Calculated properties

At the TM level, MgCdTe2 (P4/mmm, tetragonal) shows a density of states within about 0.4 eV of the Fermi energy of 0.314 states/eV per atom and an energy of mixing ΔE_mix (reference states: CdTe and MgTe, both in space group Fm-3m) of 8.283 meV atom⁻¹.
According to GGA-PBEsol, zinc-site tantalum (site 3 of 3) in 6H-ZnS (P6_3mc, hexagonal) (1-in-18 replacement) (remark: doubtful: the moment doesn't fit the electron count, so bands are partly filled on this k-mesh) has a total spin moment per cell of 1.501 μB and a highest spin moment of any atom of 0.796 μB.
At the GGA-PBEsol level, a thin (10-10)-oriented layer of TaAu5 (thickness ≈ 13 Å, indexed as {11-20} in the underlying hexagonal cell, Pd substituted for the outermost Au) shows an average nearest-neighbor distance of 2.692 angstrom, a separation of the outermost nuclei along the surface normal of 10.98 angstrom and a minimum distance d_min from a substitution site to any atom in the rest of the slab of 2.616 angstrom.
According to GGA-PBEsol, FeB (Pnma) has a volume per atom of 7.7 Å³/atom. Measurements on it find a volume of 8.23 Å³/atom (300 K, diffraction).
According to r²SCAN, RbIBr2 (C2/m) has a CBM effective mass of 0.88 m_0.
According to rVV10, a free-standing 2D crystal of γ-PdCl2 (4-layer) has an IP of 6.49 eV.
At the TM level, a neutral bromine vacancy (5-fold site) in Na2HgBr4 (Cmmm, orthorhombic) (pure-element reservoirs, 28-atom supercell) (remark: doubtful: it includes the strain energy of another functional's geometry) shows a defect formation enthalpy ΔHf of 2.86 eV.
At the BEEF-vdW level, CoPd2 (Immm, orthorhombic) shows a bulk modulus K of 157 GPa.
According to DFT-LDA, Be2SnSiP4 (I-4, tetragonal) (remark: doubtful: it includes the strain energy of another functional's geometry) has a formation energy of -0.30 eV per atom.
At the HISS+SOC level, a free-standing 2D crystal of Ca2PbI6 (P-31m, trigonal) (1 monolayer) (remark: doubtful) shows a CBM effective mass of 1.92 m_0.
According to GGA-PBEsol, a (100) slab of Pd4AgSn (C2/m, monoclinic) (4.2-Å-thick slab) has a work function of 4.66 eV.
At the rev-vdW-DF2 level, a free-standing 2D crystal of InSbO3 (R-3, rhombohedral) (3-layer) shows a cleavage energy of 0.21 J m⁻².
According to HSE, a (001) slab of LiFeSn2O6 (C2/c, monoclinic) (11.0-Å-thick slab) (remark: not the ground state) has a calculated electronic band gap of 2.61 eV.
According to PBEsol+DMFT, a (100) slab of CaRhPtGa2 (P4/nmm, tetragonal) (4.2-Å-thick slab) has a maximum dynamically screened moment of a d shell in the paramagnetic state of 0.023 μB, a maximum instantaneous local moment of a d shell of 1.061 μB and a mass enhancement m*/m of 1.032.
According to MACE-MPA-0 (machine-learned potential), a (010) slab of OsTe2 (Pnnm, orthorhombic) (6.4-Å-thick slab) has a surface energy σ of 0.73 J m⁻².
According to HSE06+D3(BJ), a neutral O interstitial in SnPt3SSe7 (P3m1) (48-atom cell) has a density of states within about 0.4 eV of the Fermi energy of 0.054 states/eV per atom.
According to r²SCAN, a (110) slab of Sc3Ir2Zn (P4/mmm, tetragonal) (4.5-Å-thick slab) has a surface energy σ of 1.53 J m⁻².
According to HSE, gallium-site indium in Zn2Ga (I4/mmm, tetragonal) (1-in-9 replacement) has a substitution energy E_sub of 0.23 eV.
According to r²SCAN, YbSb2O4Cl (P4/mmm) has a length of lattice vector a of 3.707 angstrom, a lattice constant c of 8.866 angstrom, a calculated density of 7.033 g/cm³, an average nearest-neighbor distance of 2.266 angstrom and a mean separation ⟨d⟩ between chlorine and its 20 closest neighbors of 3.486 angstrom.
According to r²SCAN, a neutral Sn vacancy in Cs2SnSb2 (C2/c) (30-atom cell) has a calculated largest gap near EF of 0.587 eV and a calculated E_LUMO − E_HOMO of 0.587 eV.
According to GGA-PBEsol, a (11-20) slab of Mg4PtPdGe2 (P-6m2, hexagonal) (8.8-Å-thick slab) has a work function of 4.14 eV.
At the r²SCAN level, I substituting for Te (site 1 of 3) in a sheet of Ta2Te3 (1 in 18) shows a length of lattice vector a of 3.577 angstrom, a b lattice parameter of 10.38 angstrom, a separation of the outermost nuclei along the surface normal of 4.140 angstrom, a mean distance between the dopant and its 4 nearest neighbours of 2.978 angstrom and a relative change in area per atom of 0.511 %.
At the HSE level, a neutral niobium-on-tungsten antisite in ZrNbW4 (F-43m, cubic) (pure-element reservoirs, 24-atom supercell) (remark: doubtful: it includes the strain energy of another functional's geometry) shows a defect formation enthalpy ΔHf of -0.03 eV.
At the HISS level, a (0001) slab of CaO (P6_3/mmc, hexagonal) (9.5-Å-thick slab) shows an IP of 5.78 eV.